Calculated properties

Q: What does PBE+D3(BJ) give for TaPtSe<sub>4</sub> (No. 10)?
A: The average volume per atom is 21.7 Å³ per atom.

Q: What does MACE-MPA-0 (machine-learned potential) give for CuAlW<sub>2</sub>O<sub>8</sub> (No. 3)?
A: The average volume per atom is 11.0 Å³ per atom.

Q: What does PET-OMat-S (machine-learned potential) give for manganese sulfide (No. 194)?
A: The average volume per atom is 15.1 Å³ per atom.
When MnS (F-43m) is measured, the volume is 21.95 Å³/atom (diffraction).

Task: estimate the PET-MAD-S 1.6 (machine-learned potential) result for BaZrO2Se (P4/mmm).
Answer: average volume per atom 19.6 Å³ per atom

Task: estimate the PBEsol result for ordered Sn<sub>0.5</sub>Si<sub>0.5</sub>O<sub>2</sub> (No. 65) (under biaxial strain of +1% in the (010) plane).
Answer: average volume per atom 10.1 Å³ per atom

Q: What does LDA give for WCrO<sub>6</sub> (No. 99)?
A: The average volume per atom is 12.7 Å³ per atom.

Q: What does PBE give for TaWTiN3 (Cm) (+1% uniaxial strain along [010])?
A: The average volume per atom is 10.3 Å³ per atom.

Task: estimate the LDA result for NaSn3 (Pm-3m).
Answer: average volume per atom 24.9 Å³ per atom

Q: What does r2SCAN give for Nb<sub>3</sub>AsP<sub>2</sub> (No. 8) (under biaxial strain of -1% in the (010) plane)?
A: The average volume per atom is 16.3 Å³ per atom.

Q: What does PBE give for MnFe<sub>5</sub>Sn<sub>2</sub>Ge<sub>2</sub> (No. 8) (uniaxial [100] strain of +2%)?
A: The average volume per atom is 15.1 Å³ per atom.

Q: What does SCAN give for rock-salt yttrium monoselenide (No. 225)?
A: The average volume per atom is 23.8 Å³ per atom.
In experiments on YSe (Fm-3m), the volume is 23.76 Å³/atom (diffraction).

Task: estimate the PET-OMat-S (machine-learned potential) result for Sr2PdZnSi6 (Cm) (10 GPa).
Answer: average volume per atom 17.3 Å³ per atom

Task: estimate the PBEsol result for RuCo<sub>3</sub>Si<sub>4</sub> (No. 146) (under biaxial strain of +3% in the (10-10) plane).
Answer: average volume per atom 11.6 Å³ per atom

Task: estimate the PBE+U result for K<sub>3</sub>Ni<sub>2</sub>Nb<sub>3</sub>O<sub>12</sub> (No. 157).
Answer: average volume per atom 16.2 Å³ per atom

Task: estimate the rev-vdW-DF2 result for PtOS (No. 156).
Answer: average volume per atom 14.2 Å³ per atom

Task: estimate the MACE-MPA-0 (machine-learned potential) result for AgCuO (No. 67) (remark: doubtful: it relaxed to a cell whose proportions differ from the given one's by over 8%).
Answer: average volume per atom 15.8 Å³ per atom